DFT results

| formula | symmetry | case | method | volume [Å³/atom] | expt. |
|---|---|---|---|---|---|
| CaSnSe2 | R-3m | - | MS-B86bl | 27.9 | - |
| NaCaSb | F-43m | - | SCAN | 33.0 | - |
| ZrNbSe4 | #119 | [001] axis strained uniaxially by -1.5% | DFT-LDA | 21.9 | - |
| Nb3Rh | #225 | - | r²SCAN | 16.7 | Nb3Rh (Pm-3n): volume 16.73 Å³/atom (diffraction) |
| hexagonal CdSe | - | -1% biaxial strain parallel to (10-10) | GGA-PBEsol | 27.9 | unstrained CdSe (P63mc): volume 28.05 Å³/atom (diffraction) |
| BaNi2SbAs | #107 | - | HSE | 21.7 | - |
| LaMo2Sn2C | P4/mmm | - | HSE | 19.1 | - |
| Li2O | #136 | +3% biaxial strain parallel to (001) | GGA-PBEsol | 9.9 | unstrained Li2O (Fm-3m): volume 8.18 Å³/atom (diffraction) |
| Ta2NbRu2Cu | #99 | - | GGA-PBEsol | 15.3 | - |
| KTlH2F4 | #97 | - | B3LYP | 15.6 | - |
| InB4PSb4 | I-4 | - | r²SCAN | 19.1 | - |
| YCoSi | #129 | - | r²SCAN | 17.3 | - |
| BeCdHg3Te5 | #1 | - | HSE | 32.2 | - |
| Cu2ZrP2 | #164 | - | HSE12 | 15.5 | - |
| Co2NiCu3Sn6 | #148 | under 12 GPa | r²SCAN | 16.1 | - |
| HfMoSi | #46 | - | revTPSS | 16.1 | - |